Simulation summary

According to HSE, the (0001) facet of rhombohedral TaRh3 (R-3m, No. 166) (4.4 Å thick) has a work function of 4.81 eV.
According to HSE12s, the neutral Rh vacancy in tetragonal SrRh4Si3 (P4/mmm, No. 123) (supercell size: 32 atoms) has a density of electronic states g(E) within roughly 0.4 eV on either side of the Fermi level of 0.321 states/eV per atom.
According to PBEsol+DMFT, the (001) surface of Ni3Cu4 (C2/m) (5.2 Å film) has a largest long-lived d-shell local moment in the paramagnetic state of 0.482 μ_B, an instantaneous d-shell moment (maximum over sites) of 1.012 μ_B and a quasi-particle mass in units of the bare band mass of 2.716.
At the HSE level, Mn substituting for Sn in ilmenite CdSnO3 (R-3) (1 in 8) shows a calculated largest spacing between adjacent energy levels near the Fermi level of 2.885 eV, a calculated ε(lowest unoccupied) − ε(highest occupied) of 2.885 eV, a total spin magnetic moment of the cell of 3 μ_B and a max. atomic spin moment m_s of 2.821 μ_B. Measurements on undoped CdSnO3 (ilmenite, R-3) find a band gap of 3.07 eV.
According to PET-OMAD-S (machine-learned potential), the (001) surface of Sc3Ga2N5 (Immm) (7.7 Å film) has a γ_surf of 2.63 J m-2.
At the r²SCAN level, Ti substituting for Ru in B20 RuGe (1 out of 16) shows a ΔE_sub of -0.68 eV.
At the GGA-PBEsol level, the neutral Mo vacancy in rhombohedral ordered W0.625Mo0.375 (R32, No. 155) (32-atom supercell, W-rich conditions) shows a formation energy of 4.01 eV.
According to SOGGA, the (101) facet of tetragonal Pd5Cu4 (I4/mmm, No. 139) (6.7 Å thick) (remark: doubtful: it includes the strain energy of another functional's geometry) has a γ_surf of 1.98 J m-2.
At the SevenNet-0 (machine-learned potential) level, a neutral Na vacancy in Na2NiH4 (I4/mmm) (35-atom cell, from the pure elements) shows a formation energy of 1.39 eV.
At the PET-OMat-S (machine-learned potential) level, the neutral La vacancy (next to 5 As and 1 Bi) in tetragonal La5As4Bi (I4/mmm, No. 139) (vs. pure elements, 30 atoms/cell) shows a formation energy of 4.94 eV.
At the r2SCAN+D3(BJ)-ATM+SOC level, monoclinic CaMgAg2Au3 (C2, No. 5) shows a V/N of 19.1 Å^3/atom.
According to r²SCAN, the (0001) facet of rhombohedral dicobalt triselenide (R-3c, No. 167) (7.7 Å thick) has a γ_surf of 0.23 J m-2.
At the r²SCAN level, the (100) facet of tetragonal V4FeGe3 (I4/mcm, No. 140) (9.4 Å thick) (remark: doubtful) shows a γ_surf of 2.30 J m-2.
At the r²SCAN level, Sb substituting for Y in tetragonal yttrium orthoniobate (I41/a, No. 88) (1 out of 8) (remark: doubtful: the cell's symmetry or starting geometry may have kept it from a lower structure) shows a calculated largest spacing between adjacent energy levels near the Fermi level of 3.258 eV and a calculated ε(lowest unoccupied) − ε(highest occupied) of 3.258 eV. In the lab, undoped YNbO4 (monoclinic fergusonite, C2/c) shows a band gap of 4.55 eV (powder, UV-vis diffuse reflectance).
At the r²SCAN level, triclinic ordered Ba1.5Sr0.5Cu2O3 (P1, No. 1) shows an enthalpy of formation of -1.87 eV/atom.
According to GGA-PBEsol, monoclinic K2Li4LuScSb4 (C2/m, No. 12) has a polycrystalline longitudinal sound velocity of 3.592 km/s, an aggregate shear-wave velocity V_S of 2.193 km/s and a Debye temperature Θ_D from the average sound velocity of 244.7 K.
At the r²SCAN level, the (11-20) facet of rhombohedral ordered Mg0.25Hg0.75Te (R3m, No. 160) (4.6 Å thick) shows a mean nearest-neighbor separation of 2.748 angstrom, a slab thickness between the outermost nuclei of 2.849 angstrom and a shortest interatomic distance d_min of 2.722 angstrom.
At the HSE level, a neutral Cu-on-Ta antisite in monoclinic SrCuTaS4 (P21/m, No. 11) (supercell size: 28 atoms) shows a calculated largest spacing between adjacent energy levels near the Fermi level of 2.338 eV and a calculated ε(lowest unoccupied) − ε(highest occupied) of 0.515 eV.
At the DFT-LDA level, Ru substituting for Ir in TiIrPdCu (F-43m) (1 in 8) shows a density of electronic states g(E) within roughly 0.4 eV on either side of the Fermi level of 0.358 states/eV per atom.
At the rVV10 level, N substituting for Se (site 3 of 6) in monoclinic NbWMoSe6 (Cm, No. 8) (1 out of 18) shows a density of electronic states g(E) within roughly 0.4 eV on either side of the Fermi level of 0.452 states/eV per atom.
At the rVV10 level, a freestanding sheet of monoclinic Bi2Sb4SeTe8 (Cm, No. 8) (2L) (remark: doubtful) shows an IP of 5.01 eV.
According to rev-vdW-DF2, cubic Ti3In (Pm-3n, No. 223) has a density of electronic states g(E) within roughly 0.4 eV on either side of the Fermi level of 1.436 states/eV per atom.
At the GGA-PBEsol level, the (10-10) facet of hexagonal ScTiNi (P-62m, No. 189) (3.6 Å thick) shows a γ_surf of 2.03 J m-2.
At the r²SCAN level, rhombohedral KBiSSe (R3m, No. 160) (remark: doubtful) shows a harmonic average of the effective mass of holes over crystal directions of 1.673 m0.
According to DFT-LDA, a freestanding sheet of monoclinic TiMoReS6 (Cm, No. 8) (number of layers: 1) has a work function of 5.71 eV.
According to HSE, the (110) facet of monoclinic BaPt2Sb2 (C2/m, No. 12) (4.8 Å thick) has a calculated bandgap energy of 0.00 eV. Experimentally, bulk BaPt2Sb2 (monoclinic variant of CaBe2Ge2 type, C2/m) has a band gap of 0 eV (a metal, no gap).
According to GGA-PBEsol, P substituting for O (5-fold site) in monoclinic Ba2LaNbO6 (C2/m, No. 12) (1 out of 24) has a calculated largest spacing between adjacent energy levels near the Fermi level of 1.420 eV and a calculated ε(lowest unoccupied) − ε(highest occupied) of 0.388 eV.
At the GGA-PBEsol level, Nd substituting for Ce (21-fold site) in CeNiB4 (I4/mmm) (1 in 4) shows a lattice parameter a of 7.543 angstrom, a cell length c of 8.532 angstrom, an average nearest-neighbor distance at the 21-coordinate dopant site of 2.905 angstrom and a ΔV_atom/V_atom of -0.003 %.
According to OFR2, orthorhombic ZrV2WN2 (Pmma, No. 51) has a density of electronic states g(E) within roughly 0.4 eV on either side of the Fermi level of 0.506 states/eV per atom.
At the GGA-PBEsol level, the (110) facet of rutile vanadium(IV) oxide (6.4 Å thick) shows a density of electronic states g(E) within roughly 0.2 eV on either side of the Fermi level of 0.390 states/eV per atom, a degree of spin polarisation around E_F of 55.73 % and a max. atomic spin moment m_s of 0.839 μ_B.
According to GGA-PBEsol, orthorhombic ordered Sc0.8Ga0.2N (Immm, No. 71) has an enthalpy of formation of -1.67 eV/atom.
According to GGA-PBEsol, P substituting for O (next to 1 Sn) in tetragonal Sr4MnSnO8 (P4/mmm, No. 123) (1 out of 16) (remark: not the ground state) has a total spin magnetic moment of the cell of 5.754 μ_B and a max. atomic spin moment m_s of 2.492 μ_B.